First-principles data

| Compound | Symmetry | Case | Method | Remark | Result | experimental value |
|---|---|---|---|---|---|---|
| tetragonal MgCaRb₂As₂ | P4̄m2 | - | HSE06 | - | electron effective mass 0.18 m_e | - |
| rhombohedral Pb₃MgS₃Se | R3m | +4.5% biaxial (0001) strain at constant perpendicular cell length | revPBE0 | - | computed smallest direct gap 1.887 eV; median energy of the optical transitions 4.401 eV | - |
| Rh3PtCu4 | P2/m | - | r2SCAN-L | doubtful: it includes the strain energy of another functional's geometry | formation energy 0.0 eV/atom | - |
| orthorhombic AlGaAsSb | Pmc2₁ | - | PET-OMat-S (machine-learned potential) | - | bulk modulus 53 GPa | - |
| hexagonal SnTi₂N | P6₃/mmc | +2% isotropic strain within the (0001) plane | r2SCAN | - | strain normal to the (0001) plane -1.288 % | - |
| cubic triiron tetraselenide | Fd3̄m | - | HSE06 | not the ground state | formation energy -0.4 eV/atom | Fe3Se4 (C2/m): formation enthalpy -212.2 kJ/mol |
| trigonal PtCo | P3̄m1 | -0.5% isotropic strain within the (0001) plane | LDA | - | magnetic moment 1.0 μB/atom | unstrained PtCo (P4/mmm): net moment 1.2 μB/atom |
| hexagonal InPd₂Sr | P6₃/mmc | - | r2SCAN | - | volume 24 Å³/atom | - |
| tetragonal InLi₃ | I4/mmm | - | r2SCAN | - | elastic Debye temperature 280.6 K | - |
| trigonal PtNiF₆ | P312 | - | PBEsol | - | electron effective mass 1.26 m_e | - |
| tetragonal Al₂CoFe | P4/mmm | P4/mmm ordered phase, 33% dissimilar pairs | MACE-MPA-0 (machine-learned potential) | - | volume 12 Å³/atom | - |
| cubic ZnPb₃S₄ | P4̄3m | at the lattice parameters of Pb₃ZnSe₄ | HSEsol | - | computed smallest direct gap 2.010 eV; median energy of the optical transitions 4.711 eV | - |
| orthorhombic B₅Al₃PSb₇ | Pmm2 | uniaxial ε_[100] = -2.4%, ε⊥ = 0 | vdW-DF2 | - | density of states within about 0.4 eV of the Fermi level 0.087 states/eV per atom | - |
| monoclinic ZnAg₂SiS₂Se₂ | C2 | - | PET-MAD-S 1.6 (machine-learned potential) | - | volume 22 Å³/atom | - |
| rhombohedral Bi | R-3m | -2% biaxial strain in the (10-10) plane | TASK | - | density of states within about 0.2 eV of the Fermi level 0.039 states/eV per atom | - |
| tetragonal InAu₆Sb | I4/mmm | - | LDA | - | density of states within about 0.2 eV of the Fermi level 0.295 states/eV per atom | - |